DFT-PBE predicts that the zinc cadmium tin oxide ZnCdSn2O6 (Cm) has an average nearest-neighbor distance at the 4-coordinate Cd site of 2.231 Å. rev-vdW-DF2 gives ZnGeO2 (P4/nmm) a D_calc of 5.184 g/cm^3, a mean nearest-neighbour distance of 2.025 Å, a unit-cell parameter a of 3.798 Å, a c lattice constant of 7.552 Å and an average nearest-neighbor distance at the 4-coordinate Zn site of 1.987 Å. DFT-PBE predicts that BeZnSeTe (P3m1) has an E_form of -0.47 eV per atom. DFT-PBEsol predicts that the Au-Cu compound Au3Cu4 (Imm2) ((001) biaxial strain, ε = +2%) has a density of electronic states g(E) within roughly 0.2 eV on either side of the Fermi level of 0.290 states/eV per atom and an E_strained − E_unstrained of 4.280 meV per atom. DFT-r2SCAN gives the zirconium chromium nitride ZrCrN2 (P4/mmm) a magnetic moment per atom of 0.79 μ_B/atom. DFT-PBE gives TaVO5 (I4mm) a mean atomic volume of 17.3 A^3/atom. When TaVO5 (Pnma) is measured, the volume is 16.19 Å³/atom (diffraction). optB88-vdW predicts that CsRbClI (P4mm) (-2.4% biaxial strain in the (001) plane) has a calculated electronic band gap of 4.10 eV. DFT-PBEsol predicts that ZnSiN2 (P3m1) (+0.8% uniaxial strain along [1-100]) has a unit-cell parameter a of 3.060 Å, a c lattice constant of 5.204 Å, a D_calc of 4.806 g/cm^3, a mean nearest-neighbour distance of 1.781 Å, a shortest Zn nearest-neighbour distance of 1.938 Å and a maximum distance from Zn to its first-shell neighbors of 2.084 Å. DFT-PBEsol predicts that the La-Ni-In-Ga compound La2Ni8InGa (P-6m2) (remark: doubtful: the average over energy may be far from the value at the Fermi level itself, and can even change the other way) has a density of electronic states g(E) within roughly 0.4 eV on either side of the Fermi level of 0.707 states/eV per atom. DFT-HSE06 predicts that SiGe (P-6m2) (at 1.5 GPa) has a calculated electronic band gap of 0.71 eV. Experiment gives Si0.5Ge0.5 (alloy, amorphous) an optical gap of 1.43 eV (film, hydrogenated a-Si,Ge:H, about 50 at.% Ge, magnetron sputtered, Tauc plot). DFT-r2SCAN predicts that BiVO4 (P4/nbm) (+0.8% uniaxial strain along [100]) has a mean atomic volume of 12.6 A^3/atom. In the lab, unstrained BiVO4 (Pbcn) shows a volume of 13.51 Å³/atom (diffraction). PET-OMat-S (machine-learned potential) gives the potassium manganese chloride K6MnCl8 (Fm-3m) a mean atomic volume of 32.9 A^3/atom. DFT-PBE gives the strontium zirconium ruthenium oxide Sr2ZrRuO6 (C2/m) (uniaxial ε_[001] = -2.4%, ε⊥ = 0) a density of electronic states g(E) within roughly 0.2 eV on either side of the Fermi level of 0.265 states/eV per atom, a spin polarization near EF of -98.38 %, a largest local spin magnetic moment μ_spin of 1.404 μ_B and a uniaxial normal stress (compression negative) of -7.258 GPa. DFT-PBEsol gives IrPt3Si4 (Pm) a shortest Ir nearest-neighbour distance of 2.398 Å and a maximum distance from Ir to its first-shell neighbors of 2.921 Å. LAK predicts that the iron niobium oxide FeNbO4 (Cmmm) (ferromagnetically ordered) (remark: doubtful: it includes the strain energy of another functional's geometry) has an E_form of -2.50 eV per atom. DFT-PBE gives the magnesium cadmium zinc oxide Mg3CdZn4O8 (Pm) a harmonic mean of the directional hole effective masses of 0.714 m_e. DFT-PBEsol gives sederholmite (NiSe) a mean atomic volume of 14.7 A^3/atom. In the lab, NiSe (P63/mmc) shows a volume of 15.51 Å³/atom (diffraction). DFT-r2SCAN predicts that TiO2(B) (C2/m) has a calculated minimum vertical band gap of 3.400 eV. Measurements on TiO2 (anatase, I41/amd) find a smallest direct gap of 3.98 eV (experiment quoted from earlier work). DFT-r2SCAN predicts that the hafnium molybdenum nitride HfMoN2 (P-6m2) has a density of electronic states g(E) within roughly 0.2 eV on either side of the Fermi level of 0.384 states/eV per atom and an average vF of 4.603 10⁵ m/s. DFT (LDA) gives Sr2TiRuO6 (P4/mmm) a density of electronic states g(E) within roughly 0.2 eV on either side of the Fermi level of 0.362 states/eV per atom. RPBE predicts that the zirconium tin carbide ZrSn3C4 (P-43m) (uniaxial ε_[001] = +1.5%, ε⊥ = 0) (remark: doubtful: it includes the strain energy of another functional's geometry) has an E_strained − E_unstrained of -7.057 meV per atom. DFT-PBE predicts that SnPtCo2O4 (C2/m) (-0.8% biaxial strain in the (001) plane) has a density of electronic states g(E) within roughly 0.2 eV on either side of the Fermi level of 0.254 states/eV per atom. DFT-PBEsol gives AlGa3P3N (R3m) a mean atomic volume of 17.5 A^3/atom. DFT-PBE predicts that a two-dimensional crystal of indium sulfide InS has a mean 2D Young's modulus of 53.88 N/m. DFT-r2SCAN gives Ta5C2N3 (R-3m) (remark: doubtful: it includes the strain energy of another functional's geometry) an E_form of -0.88 eV per atom. DFT-PBEsol predicts that the scandium indium gallium nitride Sc3InGaN5 (Cm) ((001) biaxial strain, ε = +2.4%) has a mean atomic volume of 11.5 A^3/atom. rVV10 predicts that AlBN2 (Amm2) (remark: doubtful) has a harmonic mean of the directional hole effective masses of 1.152 m_e. HSE06@PBE predicts that BiSeI (Pnma) (same cell size and shape as BiSI) has a calculated electronic band gap of 2.13 eV. In the lab, unstrained BiSeI (Pnma) shows a band gap of 1.31 eV (single crystal, optical measurement). PET-OMat-S (machine-learned potential) predicts that In5AlSbPAs4 (Pm) has an arithmetic mean of the Voigt and Reuss shear moduli of 24.95 GPa, a polycrystalline Young's modulus (Hill) of 63.95 GPa, a νH of 0.282, a Vickers hardness (empirical model) of 3.767 GPa, a longitudinal acoustic velocity (polycrystalline average) of 4.044 km s⁻¹ and a speed of sound (shear waves, polycrystal) of 2.229 km s⁻¹. SevenNet-0 (machine-learned potential) predicts that the indium gallium oxide InGaO3 (R-3) has a mean atomic volume of 11.6 A^3/atom. When InGaO3 (P63/mmc) is measured, the volume is 11.42 Å³/atom (diffraction). DFT-PBE gives the Be-Pt compound Be12Pt (I4/mmm) (+0.75% strain applied along the [001] axis) a calculated electronic band gap of 0.00 eV. PET-OMat-S (machine-learned potential) gives the mercury zinc selenide HgZnSe2 (P3m1) (+2.4% strain applied along the [1-100] axis) a mean atomic volume of 27.4 A^3/atom.